Nowotny–Juza lithium zinc nitride (-0.5% [111] uniaxial strain) was studied in PET-OMat-S+D3(BJ) (machine-learned potential) (remark: without LO-TO splitting), where its highest Γ-point phonon frequency equals 491 cm^-1. orthorhombic InAl2P2N (Imm2) was studied in DFT-r2SCAN (remark: without LO-TO splitting), where its highest Γ-point phonon frequency equals 723 cm^-1. cubic RbKF2 (Fm-3m) was studied in PET-MAD-S 1.6 (machine-learned potential) (remark: without LO-TO splitting), where its highest Γ-point phonon frequency equals 198 cm^-1. Within DFT-PBEsol, tetragonal MgCdSn2Sb4 (I-4) (remark: without LO-TO splitting) is found to have a highest Γ-point phonon frequency of 254 cm^-1. CsAuMgTe2 (Cmme) (-3% biaxial strain in the (010) plane) was studied in SevenNet-0 (machine-learned potential) (remark: without LO-TO splitting), where its highest Γ-point phonon frequency equals 246 cm^-1. orthorhombic In2GaBAs4 (Pmm2) was studied in PET-OMAD-S (machine-learned potential) (remark: without LO-TO splitting), where its highest Γ-point phonon frequency equals 545 cm^-1. rhombohedral thallium hexafluoroarsenate (R-3) (biaxially strained by +3% in the (11-20) plane, cell otherwise fixed) was studied in DFT-r2SCAN (remark: without LO-TO splitting), where its highest Γ-point phonon frequency equals 666 cm^-1. tetragonal CoPd (P4/mmm) was studied in DFT-PBEsol (remark: without LO-TO splitting), where its highest Γ-point phonon frequency equals 236 cm^-1. tetrataenite (NiFe) (+1% (110) biaxial strain) was studied in DFT (LDA) (remark: without LO-TO splitting), where its highest Γ-point phonon frequency equals 304 cm^-1. Within DFT-r2SCAN, Ga4P2AsSb (P3m1) (remark: without LO-TO splitting) is found to have a highest Γ-point phonon frequency of 363 cm^-1. A-type yttrium oxide (P-3m1) (under +1.8% shear between [0001] and [11-20]) was studied in DFT-r2SCAN (remark: without LO-TO splitting), where its highest Γ-point phonon frequency equals 507 cm^-1. Experimentally, unstrained Y2O3 (Ia-3) has a highest zone-centre phonon of 592 cm⁻¹ (powder, Raman). Within DFT-HSE06, cubic TiMnRhSn (F-43m) (remark: without LO-TO splitting) is found to have a highest Γ-point phonon frequency of 262 cm^-1. monoclinic PdZn (C2/m) was studied in DFT-r2SCAN (remark: without LO-TO splitting), where its highest Γ-point phonon frequency equals 222 cm^-1. ceria (CeO2) (Fm-3m) (+1.6% [110] uniaxial strain) was studied in DFT-r2SCAN (remark: without LO-TO splitting), where its highest Γ-point phonon frequency equals 438 cm^-1. Measurements on unstrained CeO2 (fluorite, Fm-3m) find a highest zone-centre phonon of 465 cm⁻¹. rhombohedral Cd5S2Se3 (R3m) (+0.5% (0001) biaxial strain) was studied in Stillinger-Weber (force field) (remark: without LO-TO splitting), where its highest Γ-point phonon frequency equals 364 cm^-1. Within DFT-r2SCAN, ScRh2NiB (P4/mmm) (-1.5% biaxial strain in the (110) plane) (remark: without LO-TO splitting) is found to have a highest Γ-point phonon frequency of 662 cm^-1.